Simulation summary

Task: estimate the phonons alone in r2SCAN, at 300 K result for Ba2Ag3In2 in Cmcm.
Answer: r2SCAN electron mean free path at 300 K 5.3 nm

Task: estimate the G0W0@r2SCAN (with r2SCAN's spin-orbit coupling added) result for tetragonal ZnCN₂ in No. 122.
Answer: calculated direct QP gap (G₀W₀+SOC) 6.06 eV and calculated energy difference between the lowest direct and fundamental quasiparticle gaps (G₀W₀ including spin–orbit coupling) 0.43 eV

Q: What does Boltzmann equation in r2SCAN, with Zn's mass set to 36.6 give for gahnite (ZnAl₂O₄) (temperature: 300, mass of: Zn, mass: 36.6)?
A: The relative coherence contribution to the lattice thermal conductivity at 300 K (BTE, r2SCAN, one element's mass changed) is 3.09 %, the r2SCAN BTE 4ph share of heat-carrying phonon scattering at T = 300 K with mass substitution on one element is 2.9 %, the phonon mean free path at 50% cumulative lattice thermal conductivity at 300 K (BTE, r2SCAN, one element's mass changed) is 114.2 nm, the κL along a at 300 K (BTE, r2SCAN, one element's mass modified) is 34.86 W m⁻¹ K⁻¹, the b-axis lattice thermal conductivity at 300 K (BTE, r2SCAN) with the atomic mass of one element changed is 34.86 W m⁻¹ K⁻¹ and the κph ∥ c (300 K, phonon BTE, DFT-r2SCAN, modified mass for one element) is 34.86 W m⁻¹ K⁻¹.

Task: estimate the DFT (r2SCAN) result for a (011)-oriented orthorhombic BaSi₆N₈ surface in No. 44.
Answer: surface energy per unit area 2.28 J m-2

Q: What does DFT (r2SCAN) give for hexagonal LuFe₂ in No. 194?
A: The B0 is 97 GPa.

Q: What does DFT (r2SCAN) give for the (011) surface of Sc5SbS4 in Immm?
A: The work function is 2.28 eV.

Q: What does hybrid DFT (HSE06) give for CaMgGeO4 in Pnma?
A: The calculated band gap is 5.58 eV.

Q: What does DFT (r2SCAN) give for Ca2CdO3 in P-3m1?
A: The largest eigenvalue of κ_lat (r2SCAN, phonon BTE, T = 300 K) is 9.57 W m⁻¹ K⁻¹.

Task: estimate the TASK result for rhombohedral K₄CdP₂ in No. 166.
Answer: calculated smallest vertical gap minus fundamental gap at the TASK level 0.08 eV

Task: estimate the DFT (r2SCAN) result for epsilon-GaTe.
Answer: net magnetic moment μ 0.00 Bohr magnetons per atom

Task: estimate the r2SCAN0 result for LiF.
Answer: static k value 8.3
As measured, LiF (Fm-3m) has a static permittivity of 8.9.

Task: estimate the hybrid DFT (HSE06) result for calcium-ferrite-type CaGa₂O₄.
Answer: calculated band gap 5.12 eV